Computed values

InAg3Sr2 [Cm, no. 8], at 3 GPa; r²SCAN (remark: without LO-TO splitting); highest zone-center phonon 154 cm-1
TiIn2H6 [C2/m, no. 12]; rVV10 (remark: without LO-TO splitting); highest zone-center phonon 1435 cm-1
Al9Mo2Ti [Fmmm, no. 69]; HISS (remark: without LO-TO splitting); highest zone-center phonon 425 cm-1
Cu2BeSiS4 [I-42m, no. 121]; PET-OMAD-S (machine-learned potential) (remark: without LO-TO splitting); highest zone-center phonon 571 cm-1
cubic perovskite strontium ferrate(IV) [Pm-3m, no. 221], +3% biaxial strain in the (110) plane, other dimensions held; HSE06 (remark: without LO-TO splitting); highest zone-center phonon 492 cm-1 [expt.: unstrained SrFeO3 (cubic perovskite, Pm-3m): highest zone-centre phonon 559 cm⁻¹ (300 K, far-infrared ellipsometry)]
SrCa2N2 [P-3m1]; r²SCAN (remark: without LO-TO splitting); highest zone-center phonon 407 cm-1
AsNS2F6 [C2/m, no. 12], at 1 GPa; PET-OMat-S+D3(BJ) (machine-learned potential) (remark: without LO-TO splitting); highest zone-center phonon 1514 cm-1
In2Ga3N4Sb [Imm2, no. 44]; r²SCAN (remark: without LO-TO splitting); highest zone-center phonon 669 cm-1
Sr2CP2BrI [Cm, no. 8]; PBEsol (remark: without LO-TO splitting); highest zone-center phonon 1278 cm-1
Li2InBS4 [I-4]; PET-OMat-S (machine-learned potential) (remark: without LO-TO splitting); highest zone-center phonon 604 cm-1
AlCuNiTi [F-43m, no. 216]; LDA (remark: without LO-TO splitting); highest zone-center phonon 320 cm-1
Zn3PbSe2STe [Cm, no. 8]; PBEsol (remark: without LO-TO splitting); highest zone-center phonon 276 cm-1
TiMg6O8 [Fm-3m, no. 225]; LDA (remark: without LO-TO splitting); highest zone-center phonon 668 cm-1
VSn2S3Se3 [P3m1, no. 156], at 1 GPa; r²SCAN+rVV10 (remark: without LO-TO splitting); highest zone-center phonon 353 cm-1
tetragonal calcium tungsten oxide; PBEsol (remark: without LO-TO splitting); highest zone-center phonon 906 cm-1 [expt.: highest zone-centre phonon 911 cm⁻¹ (room-temperature Raman scattering)]
FeBaSeO6 [P312, no. 149]; r²SCAN (remark: doubtful; without LO-TO splitting); highest zone-center phonon 723 cm-1
SnW4S3Se7 [P3m1]; rVV10 (remark: without LO-TO splitting); highest zone-center phonon 319 cm-1
Na2LiPb [F-43m]; LDA (remark: without LO-TO splitting); highest zone-center phonon 235 cm-1
NiTi2 [I4/mmm, no. 139], on the lattice of Ti2Pd; EAM (force field) (remark: without LO-TO splitting); highest zone-center phonon 226 cm-1
MnAuS2 [R-3m, no. 166], on the lattice of AuCoS2; HSE06 (remark: doubtful: the cells may be in different spin or electronic states, so their differences needn't come from the stated change; without LO-TO splitting); highest zone-center phonon 523 cm-1
Ga2AlNP2 [Imm2], at 4 GPa; r²SCAN (remark: without LO-TO splitting); highest zone-center phonon 564 cm-1
zinc-blende AlP [F-43m]; r²SCAN (remark: without LO-TO splitting); highest zone-center phonon 439 cm-1 [expt.: zone-centre TO phonon 54.5 meV (zincblende)]
Zr4PdHg [P4/mmm]; BEEF-vdW (remark: without LO-TO splitting); highest zone-center phonon 207 cm-1
B-tantala; r²SCAN (remark: without LO-TO splitting); highest zone-center phonon 959 cm-1